DFT results

With GGA-PBE, we obtain for Cd2HgSeTe2 [P3m1] (remark: doubtful) a G_Hill of 12.78 GPa, a Young's modulus E in the Hill approximation of 34.46 GPa, a C11 of 57.97 GPa, a C12 of 30.92 GPa, a C13 of 24.66 GPa and a C33 of 63.77 GPa.
With MACE-MPA-0+D3(BJ) (machine-learned potential), we obtain for Lu2GaScO6 [P-6m2] a G_Hill of 74.96 GPa, a Young's modulus E in the Hill approximation of 195.4 GPa, a C11 of 260.8 GPa, a C12 of 134.5 GPa, a C13 of 120.3 GPa and a C33 of 227.3 GPa.
Calculations on InGaAlAs3 [P3m1] (keeping the InGaAlSb3 lattice) with PET-MAD-S 1.6 (machine-learned potential) yield a G_Hill of 26.58 GPa, a Young's modulus E in the Hill approximation of 55.59 GPa, a C11 of 56.63 GPa, a C12 of 3.63 GPa, a C13 of 0.26 GPa and a C33 of 62.05 GPa.
With DFT-LDA, we obtain for Pb3SnTe4 [Cmmm] a G_Hill of 32.14 GPa, a Young's modulus E in the Hill approximation of 79.07 GPa, a ν_H of 0.230, a longitudinal acoustic velocity (polycrystalline average) of 3.346 km s⁻¹ and a transverse elastic wave velocity in the polycrystal of 1.981 km s⁻¹.
Calculations on InGa2As3 [P3m1] with PET-OMat-S (machine-learned potential) yield a G_Hill of 31.29 GPa, a Young's modulus E in the Hill approximation of 78.69 GPa, a C11 of 99.24 GPa, a C12 of 33.13 GPa, a C13 of 27.30 GPa and a C33 of 112.5 GPa.
Calculations on diamond cubic Si [Fd-3m] with GFN1-xTB (tight binding) yield a G_Hill of 47.02 GPa, a Young's modulus E in the Hill approximation of 118.9 GPa, a C11 of 129.3 GPa, a C12 of 61.37 GPa, a C44 of 58.44 GPa and a ν_H of 0.264. In the lab, it shows a shear modulus of 67 GPa (diamond, 298 K, in the (111) plane), a Young's modulus of 163 GPa (single crystal, listed for {111} crack plane), a C11 of 166 GPa (diamond, ultrasonic wave propagation), a C12 of 63.93 GPa (diamond, 293 K), a C44 of 79.6 GPa (cubic, single crystal, 298 K) and a Poisson's ratio of 0.22 (diamond, single crystal).
Calculations on Ba2CaTi3O9 [Cmmm] with GGA-PBEsol yield a G_Hill of 104.1 GPa, a Young's modulus E in the Hill approximation of 262.6 GPa, a ν_H of 0.261, a longitudinal acoustic velocity (polycrystalline average) of 7.647 km s⁻¹ and a transverse elastic wave velocity in the polycrystal of 4.351 km s⁻¹.
Calculations on α-magnesium bismuthide [P-3m1] with LAK (remark: doubtful) yield a G_Hill of 13.05 GPa, a Young's modulus E in the Hill approximation of 34.74 GPa, a C11 of 59.07 GPa, a C12 of 28.08 GPa, a C13 of 16.26 GPa and a C33 of 69.50 GPa. As measured, Mg3Bi2 (P-3m1) has a shear modulus of 13.4 GPa (resonant ultrasound spectroscopy) and a Young's modulus of 36 GPa (by resonant ultrasound spectroscopy).
Calculations on Cd2AsCl [P3m1] with GGA-PBEsol (remark: doubtful) yield a G_Hill of 4.59 GPa, a Young's modulus E in the Hill approximation of 13.16 GPa, a C11 of 57.13 GPa, a C12 of 53.02 GPa, a C13 of 20.69 GPa and a C33 of 30.73 GPa.
With GGA-PBE, we obtain for NaCl-type cadmium sulphide a G_Hill of 34.02 GPa, a Young's modulus E in the Hill approximation of 88.19 GPa, a C11 of 119.4 GPa, a C12 of 48.55 GPa and a C44 of 33.11 GPa. Experiment gives CdS (P63mc) a shear modulus of 15 GPa and a Young's modulus of 45 GPa.
With SevenNet-l3i5 (machine-learned potential), we obtain for PdIr3Ge2Si2 [Pm] a G_Hill of 39.86 GPa and a Young's modulus E in the Hill approximation of 110.0 GPa.
Calculations on CsCl-type cobalt monosilicide with CHGNet 0.3.0 (machine-learned potential) (remark: doubtful: the cell is unstable against strain in DFT) yield a G_Hill of 68.00 GPa, a Young's modulus E in the Hill approximation of 192.6 GPa, a C11 of 483.8 GPa, a C12 of 330.5 GPa, a C44 of 62.78 GPa and a ν_H of 0.416.